Compound  Symmetry  System  Method  Remark  Result  observed
hexagonal Nb4N2SnS  P-6m2  -  LDA  -  calculated band gap 0.00 eV  -
tetragonal TlCs4Br5  I4  (001)-plane biaxial strain: +0.5%  MACE-MPA-0 (machine-learned potential)  -  volume 48.2 Å³/atom  -
orthorhombic ordered Sn0.5Ge0.4Si0.1  Imm2  -  GFN1-xTB (tight binding)  -  volume 28.1 Å³/atom  -
monoclinic AuNa4I2Cl  P2/m  -  DD-r²SCANH  -  calculated band gap 3.92 eV  -
trigonal Ga2AlAsBi2  P3m1  constrained to the Ga2AlAsSb2 lattice  AM05  -  calculated band gap 0.00 eV  -
rhombohedral Pt2CoTi3Ge3  R32  -  r²SCAN  -  density of states within about 0.4 eV of the Fermi level 0.586 states/eV per atom; highest zone-centre vibration of the computed cell 283.1 cm⁻¹  -
monoclinic AlGa3N2SbP  Cm  -  HISS  doubtful: the cell isn't fully relaxed  volume 16.5 Å³/atom  -
YScInGaN4  Pm  -  r²SCAN  -  calculated band gap 1.30 eV  -
cubic V3NbC4  Pm-3m  -  r²SCAN-L  -  formation energy -0.53 eV/atom  -
orthorhombic magnesium orthostannate  Pbam  -  HSE06+BSE  -  refractive index at 589 nm with excitons 1.896  -
orthorhombic GaInB2Sb4  Amm2  -  mBEEF  -  formation energy 0.29 eV/atom  -
hexagonal molybdenum mononitride  P63/mmc  -  mBEEF  -  density of states within about 0.2 eV of the Fermi level 0.349 states/eV per atom  -
zinc-blende ZnSe  F-43m  -  r²SCAN+D3(BJ)  -  mean electronic relative permittivity 6.389; long-wavelength refractive index (mean over directions) 2.528; birefringence (extraordinary less ordinary index) 0.000  electronic permittivity = 5.9, refractive index = 2.6 (cubic, single crystal, at 633 nm)
tetragonal NbCsNa2O4  I-42m  -  GGA-PBEsol  -  static dielectric constant 6.9  -
monoclinic SnTiS3Se  Pm  -  HSEsol  -  calculated band gap 0.00 eV  -
monoclinic Au2AsPO8  C2  -  r²SCAN+D3(BJ)  -  static dielectric constant 6.0  -
rhombohedral Y2ScP  R-3m  -  GGA-PBEsol  -  lowest optical phonon at the zone centre (negative if imaginary) 81.63 cm⁻¹; resistivity from phonons at 300 K (in the basal plane) 83.52 μΩ cm; resistivity from phonons at 300 K (along c) 79.42 μΩ cm; electron-phonon coupling constant λ 0.478; electrons' mean free path at 300 K 2.357 nm  -
Pb2Hg2SeTe3  R-3m  on the lattice of Pb2Sn2SeTe3  GGA-PBEsol  doubtful  density of states within about 0.2 eV of the Fermi level 0.296 states/eV per atom  -
TiGe  Cmcm  -  GGA-PBEsol  -  density of states within about 0.2 eV of the Fermi level 0.468 states/eV per atom; Drude plasma energy (mean over directions) 2.725 eV; resistivity times mean free path, ρλ (mean over directions) 23.63 10⁻¹⁶ Ω m²  -
SrMg2Sb2  I4/mmm  -  PBEsol+D3(BJ)  -  volume 27.0 Å³/atom  SrMg2Sb2 (P-3m1): volume = 29.96 Å³/atom (diffraction)
trigonal In2LaNC2  P-3m1  -  WC  -  bulk modulus 123 GPa  -
orthorhombic Pb2Cs2I5Br  Amm2  -  r²SCAN  -  mean electron effective mass 0.20 m_e  -
Ba2OTe  P4/nmm  on the lattice of Sr2OTe  HSE  -  calculated band gap 2.27 eV  unstrained Ba2OTe (P4/nmm): optical gap = 3.0 eV (approximate value)
trigonal SnInAgMg  P3m1  constrained to the MgPdInSn lattice  r²SCAN+SOC  -  calculated band gap 0.00 eV  -
RbNa2H3  Immm  -  r²SCAN0  -  volume 18.2 Å³/atom  -
CdAt2  R-3m  at 1 GPa  PET-MAD-S 1.6+D3(BJ) (machine-learned potential)  without LO-TO splitting  highest zone-center phonon frequency 132 cm-1  -
HfGeO4  I41/a  -  HSE  -  calculated smallest direct gap 6.335 eV  -
LaAlGe  I41md  on the lattice of LaNiGe  r²SCAN  -  lowest optical phonon at the zone centre (negative if imaginary) 96.49 cm⁻¹  -
trigonal TlNaS  P3m1  -  r²SCAN0  -  calculated band gap 3.22 eV  -
monoclinic Pb2RbCsF6  Pm  -  WC  -  volume 24.2 Å³/atom  -
InGa2Al3As6  P3m1  +4.5% biaxial strain in the (0001) plane  DD-r²SCANH  -  calculated smallest direct gap 0.890 eV  -
orthorhombic Hg2BeS3  Imm2  -  GGA-PBEsol  -  volume 20.9 Å³/atom  -